DFT results

- WCl6 (space group R-3): optB86b-vdW computed band gap 1.59 eV
- CsCl-type CsI (space group Pm3̄m), structure from r2SCAN with the rVV10 vdW correction: DD-r²SCANH with spin-orbit coupling computed band gap 6.13 eV; vs measured: band gap 6.2 eV
- Na₂B₈O₁₃ (space group P2₁/c): LDA computed band gap 5.36 eV
- kagome-staircase V₂Ni₃O₈: r²SCAN0 computed band gap 5.35 eV; vs measured: band gap 2.29 eV (Kagome staircase, single crystal, 300 K, optical absorption)
- LuPrSe₃ (space group Cmcm): LAK (remark: 4f levels left out) computed band gap 1.05 eV; vs measured: optical gap 1.56 eV (at an unstated temperature, by diffuse reflectance)
- SrLiBO₃ (space group P2₁/c), single point on the r2SCAN geometry: HISS computed band gap 7.16 eV; vs measured: SrLiBO3 (P21/c): optical gap 5.81 eV (powder, Gd-doped phosphor study, sol-gel, diffuse reflectance)
- IrS2 (space group Pnma): revTPSS computed band gap 0.56 eV; vs measured: band gap 0.9 eV (powder, 300 K, optical absorption)
- InBa₂SbSe₅ (space group Cmc2₁), structure from r2SCAN with the rVV10 vdW correction: LC-ωPBE computed band gap 5.58 eV; vs measured: band gap 1.92 eV (powder)